Calculated properties

Calculations on a Te substitutional on Sb in ordered Ga0.25Al0.75Sb [I-42m] (1 in every 20 substituted) with LDA yield a calculated largest gap near EF of 0.685 eV and a calculated highest occupied to lowest unoccupied eigenvalue gap of 0.000 eV.
With optB86b-vdW, we obtain for a S substitutional on F (site 3 of 3) in Ge2SnF8 [C2/m] (1 in every 24 substituted) a calculated largest gap near EF of 1.054 eV and a calculated highest occupied to lowest unoccupied eigenvalue gap of 0.205 eV.
With r2SCAN, we obtain for an Al substitutional on Cd in Cd2GeAs4 [Pnma] (1 in every 8 substituted) a calculated largest gap near EF of 0.445 eV and a calculated highest occupied to lowest unoccupied eigenvalue gap of 0.000 eV.
With LDA, we obtain for KMgAgS2 [P2/c] a calculated largest gap near EF of 2.120 eV and a calculated highest occupied to lowest unoccupied eigenvalue gap of 2.120 eV.
Calculations on Cd substituting for B (site 2 of 5) in MgB7 [C2/m] (1 in 56) with r2SCAN yield a calculated largest gap near EF of 0.222 eV and a calculated highest occupied to lowest unoccupied eigenvalue gap of 0.000 eV. When undoped MgB7 (Imma) is measured, the band gap is 1.9 eV (single crystal, UV-vis spectroscopy).
With HSE06, we obtain for the potassium tantalum niobium oxide K3Ta2NbO9 [Cmmm] a calculated largest gap near EF of 3.288 eV and a calculated highest occupied to lowest unoccupied eigenvalue gap of 3.288 eV.
With HSE06, we obtain for a Ru substitutional on Fe in Fe-Al compound FeAl3 [P42/mnm] (1 in every 8 substituted) a calculated largest gap near EF of 0.597 eV and a calculated highest occupied to lowest unoccupied eigenvalue gap of 0.597 eV.
With r²SCAN0, we obtain for a neutral Zn self-interstitial in ordered Hg0.75Zn0.25S [P-43m] (32-atom host supercell) a calculated largest gap near EF of 1.696 eV and a calculated highest occupied to lowest unoccupied eigenvalue gap of 1.696 eV.
Calculations on the indium aluminum antimonide In4Al3Sb7 [Imm2] with r2SCAN yield a calculated largest gap near EF of 0.795 eV and a calculated highest occupied to lowest unoccupied eigenvalue gap of 0.795 eV.
Calculations on the scandium lead zirconium oxide Sc2PbZrO6 [R3] with HSE06 yield a calculated largest gap near EF of 4.352 eV and a calculated highest occupied to lowest unoccupied eigenvalue gap of 4.352 eV.
With PBEsol, we obtain for Zn substituting for B in Al2BAs3 [I-4m2] (1 in 5) a calculated largest gap near EF of 1.027 eV and a calculated highest occupied to lowest unoccupied eigenvalue gap of 0.000 eV.
Calculations on ordered Sn0.1Ge0.3Si0.6 [I-4m2] with HSE06 yield a calculated largest gap near EF of 0.830 eV and a calculated highest occupied to lowest unoccupied eigenvalue gap of 0.830 eV.
Calculations on the magnesium aluminum selenide MgAl2Se4 [I-4] with HSE06 yield a calculated largest gap near EF of 3.724 eV and a calculated highest occupied to lowest unoccupied eigenvalue gap of 3.724 eV.
Calculations on Mg3MnO4 [Cmmm] with HSE06 yield a calculated largest gap near EF of 3.870 eV, a calculated highest occupied to lowest unoccupied eigenvalue gap of 3.870 eV and a highest spin magnetic moment among all atomic sites of 4.393 Bohr magnetons.
Calculations on a S substitutional on O (site 2 of 2) in strontium calcium oxide Sr5CaO6 [C2/m] (1 in every 24 substituted) with GW (G0W0@r²SCAN) yield a calculated largest gap near EF of 4.737 eV and a calculated highest occupied to lowest unoccupied eigenvalue gap of 4.737 eV.
With B1WC, we obtain for CaIrO3-type MgGeO3 a calculated largest gap near EF of 4.478 eV and a calculated highest occupied to lowest unoccupied eigenvalue gap of 4.478 eV. Experiment gives MgGeO3 (Pbca) an optical gap of 5.68 eV (polycrystal, 295 K, diffuse reflectance).